First-principles data

GW (G0W0@PBEsol) predicts that ordered Mg0.5Cd0.25Zn0.25Te (space group Cm, #8) ([001] axis strained uniaxially by -1%) has a calculated direct gap E_g,dir of 2.289 eV.

WC gives Ba2TlPCl2 (space group P-6m2) a calculated direct gap E_g,dir of 0.629 eV.

As measured, unstrained InGaS3 (P61) has a band gap of 2.73 eV (imaging spectroscopic ellipsometry). HSE06+D3(BJ) gives InGaS3 (space group Cmc21, #36) (+2.4% biaxial (010) strain at constant perpendicular cell length) a calculated direct gap E_g,dir of 2.579 eV.

Experiment gives Lu2Si2O7 (C2/m) at ambient pressure an optical gap of 7.15 eV (10 K, exciton peak in synchrotron VUV luminescence excitation). MGGAC predicts that Lu2Si2O7 (space group C2/m) (at 3 GPa) has a calculated direct gap E_g,dir of 5.610 eV.

PBEsol gives CeFeC2 (space group Cc, #9) a calculated direct gap E_g,dir of 0.424 eV.

HSE06@PBE gives ordered Sn0.625Ge0.375O (space group P4mm, #99) (-0.75% isotropic strain within the (001) plane) a calculated direct gap E_g,dir of 1.327 eV.

HSE06 gives β-TeO3 a calculated direct gap E_g,dir of 3.015 eV.

B1WC predicts that InAl5AsSb5 (space group P3m1, #156) has a calculated direct gap E_g,dir of 1.325 eV.

PBE0 predicts that Ca2SbH (space group P4/nmm, #129) has a calculated direct gap E_g,dir of 2.507 eV.

r²SCANh gives In3GaAl2As6 (space group Cm, #8) (-1.2% isotropic strain within the (001) plane) a calculated direct gap E_g,dir of 1.334 eV and a median of the optical transition energies of 4.739 eV.

rVV10 predicts that C4Cl3CoO4Pb (space group R3, #146) (same cell size and shape as C4Cl3CoO4Ge) has a calculated direct gap E_g,dir of 1.535 eV.

LDA predicts that SO3 (space group P21/c, #14) ([001] axis strained uniaxially by +1%) has a calculated direct gap E_g,dir of 5.795 eV.

GW (G0W0@HSE06) predicts that Au2SiO3 (space group P21/m, #11) has a calculated direct gap E_g,dir of 2.966 eV.

HSE06 predicts that InAl6P7 (space group R3m, #160) ([11-20] axis strained uniaxially by +1%) has a calculated direct gap E_g,dir of 2.798 eV, a strain energy per atom of 0.826 meV atom⁻¹ and a uniaxial stress (tension positive) of 1.264 GPa.

LDA predicts that anticotunnite Li2O ([001] axis strained uniaxially by +1.5%) has a calculated direct gap E_g,dir of 5.644 eV.

HSE06@PBE gives SbSeI (space group Pnma, #62) (+0.75% isotropic strain within the (001) plane) a calculated direct gap E_g,dir of 2.058 eV.

PBE0 gives In4AlP3As2 (space group Imm2) (on the lattice of Ga4AlP3As2) a calculated direct gap E_g,dir of 2.145 eV.

In the lab, unstrained SrCu2O2 (I41/amd) shows a band gap of 3.34 eV (polycrystal, spectroscopic ellipsometry). GW (G0W0@r²SCAN) gives SrCu2O2 (space group I41/amd, #141) (+0.5% isotropic strain within the (110) plane) a calculated direct gap E_g,dir of 2.730 eV.

HISS gives BaZnC2O6 (space group R-3m) a calculated direct gap E_g,dir of 6.299 eV.

In the lab, BN (hexagonal (layered), P63/mmc) shows a smallest direct gap of 6.42 eV (film, 300 K, photocurrent excitation spectroscopy). GW (G0W0@PBE) gives hexagonal BN a calculated direct gap E_g,dir of 5.127 eV.

r²SCAN+rVV10 gives HgBi2O4 (space group C2/m) (remark: doubtful: it relaxed to a cell whose proportions differ from the given one's by over 8%) a calculated direct gap E_g,dir of 2.672 eV.

r2SCAN predicts that Ba2AlNbO6 (space group Fm-3m) (+2% biaxial strain in the (111) plane) has a calculated direct gap E_g,dir of 3.274 eV.

r2SCAN gives Pb4Hg3S6Se (space group R3m, #160) a calculated direct gap E_g,dir of 0.619 eV.

r2SCAN predicts that SrAg2Te2 (space group I4/mmm, #139) has a calculated direct gap E_g,dir of 0.989 eV.

PBEsol gives Sr3Mg2Ag2P4 (space group P-3m1, #164) a calculated direct gap E_g,dir of 0.611 eV.

In experiments on GaPO4 (P3121), the band gap is 7.1 eV. PBEsol gives GaPO4 (space group P6222) a calculated direct gap E_g,dir of 4.517 eV.

LDA gives CSe2 (space group P42/mnm, #136) (under an applied pressure of 4.5 GPa) a calculated direct gap E_g,dir of 1.291 eV.

r²SCAN+D3(BJ) gives ZrTi2SnS8 (space group P2, #3) (same cell size and shape as ZrTi2SnSe8) a calculated direct gap E_g,dir of 0.606 eV.

HSE06 predicts that Cs2MgGe (space group Cmcm, #63) (same cell size and shape as Cs2MgPb) has a calculated direct gap E_g,dir of 0.183 eV.

As measured, Cd0.6Mg0.4Te (alloy, F-43m) has a band gap of 2.35 eV (film, 5 K). PBEsol gives Cd3Mg2Te5 (space group R3m) (+2.4% biaxial strain in the (0001) plane) a calculated direct gap E_g,dir of 0.927 eV.

r2SCAN gives ordered CdS0.4Se0.6 (space group I4/mmm, #139) ([001] axis strained uniaxially by -2.4%) (remark: doubtful: the gap is so narrow that the bands may be crossed or inverted) a calculated direct gap E_g,dir of 0.917 eV.

Measurements on CdGeP2 (I-42d) find a band gap of 1.8 eV (0 K). PBEsol predicts that CdGeP2 chalcopyrite has a calculated direct gap E_g,dir of 0.825 eV.